Calculated properties

Crystal & Space group & Theory & Remark & Bulk modulus B$_{0}$ [GPa] & measured \\
\hline
cubic Nb$_{2}$VMo & No. 225 & MACE-MPA-0 (machine-learned potential) & - & 191 & - \\
orthorhombic Ga$_{2}$AlP$_{2}$Sb & No. 44 & MACE-MPA-0 (machine-learned potential) & - & 71 & - \\
HfCrPt4 & Pmmm & PET-OMat-S (machine-learned potential) & not the ground state & 211 & - \\
tetragonal MgTiGa$_{2}$ & No. 123 & PET-OMAD-S (machine-learned potential) & - & 83 & - \\
triclinic BiP$_{3}$O$_{4}$F$_{4}$ & No. 1 & HSE06+D3(BJ) & - & 19 & - \\
monoclinic ordered K$_{0.25}$Na$_{0.25}$Li$_{0.5}$BeSb & No. 12 & PET-OMAD-S (machine-learned potential) & - & 37 & - \\
KNaZnTe2 & I-4m2 & vdW-DF3-opt1 & - & 22 & - \\
HfZr5AuSn & Pmm2 & GGA-PBEsol & - & 122 & - \\
cubic Sc$_{4}$Pd$_{3}$PtBi$_{4}$ & No. 215 & HSE06 hybrid DFT & - & 100 & - \\
tetragonal ordered Sn$_{0.125}$Ge$_{0.125}$Si$_{0.75}$ & No. 111 & PET-OMAD-S (machine-learned potential) & - & 77 & - \\
monoclinic Li$_{2}$CrOCl$_{5}$ & No. 8 & PET-OMat-S (machine-learned potential) & - & 17 & - \\
trigonal PbAg$_{2}$Se$_{2}$ & No. 164 & vdW-DF2 & - & 41 & - \\
cubic LiTaPtZn & No. 216 & GGA-PBEsol & - & 176 & - \\
rhombohedral AuCu & No. 166 & r2SCAN meta-GGA & - & 153 & AuCu (alloy, Fm-3m): bulk modulus 163 GPa ((C11+2C12)/3 from measured elastic constants) \\
Mg2Sc3TiC2Sn2 & Fmmm & GGA-PBEsol & - & 105 & - \\
BaGeP2 & I-42d & SevenNet-0 (machine-learned potential) & - & 45 & - \\
SrCaSn & F-43m & HSE06 hybrid DFT & - & 29 & - \\
orthorhombic HfTi$_{2}$PtAu$_{2}$Al$_{3}$ & No. 38 & SevenNet-0 (machine-learned potential) & - & 139 & - \\
cubic HfSi & No. 225 & GGA-PBEsol & - & 128 & - \\
TaZrN2 & Pmc21 & GGA-PBEsol & - & 185 & - \\
KLaPbF6 & P3 & SevenNet-0 (machine-learned potential) & - & 46 & - \\
orthorhombic Ba$_{2}$CdBi$_{2}$ & No. 36 & SevenNet-l3i5 (machine-learned potential) & - & 19 & - \\
Mg2PdAuAl & C2/c & GGA-PBEsol & - & 91 & - \\
Sc4Ag4Al3In & Imm2 & PET-OMat-S (machine-learned potential) & - & 78 & - \\
cubic Ti$_{2}$MoCu & No. 225 & EAM (force field) & - & 125 & - \\
RhPdZn2 & P4/mmm & PET-OMAD-S (machine-learned potential) & - & 167 & - \\
trigonal CaAg$_{2}$Se$_{2}$ & No. 164 & PET-OMAD-S (machine-learned potential) & - & 57 & - \\
tetragonal Sc$_{4}$AgAl$_{3}$ & No. 139 & PET-OMat-S (machine-learned potential) & doubtful: it relaxed to a cell whose proportions differ from the given one's by over 8% & 76 & - \\
orthorhombic ordered Hf$_{0.25}$Zr$_{0.75}$ & No. 25 & SOGGA & - & 104 & - \\
rhombohedral PbCdSe$_{2}$ & No. 160 & rVV10 & - & 36 & - \\
rhombohedral ordered Ni$_{3}$Te$_{1.5}$Se$_{0.5}$ & No. 146 & MACE-MPA-0 (machine-learned potential) & - & 85 & - \\
HfTiSi & P4/nmm & PET-OMat-S (machine-learned potential) & - & 133 & - \\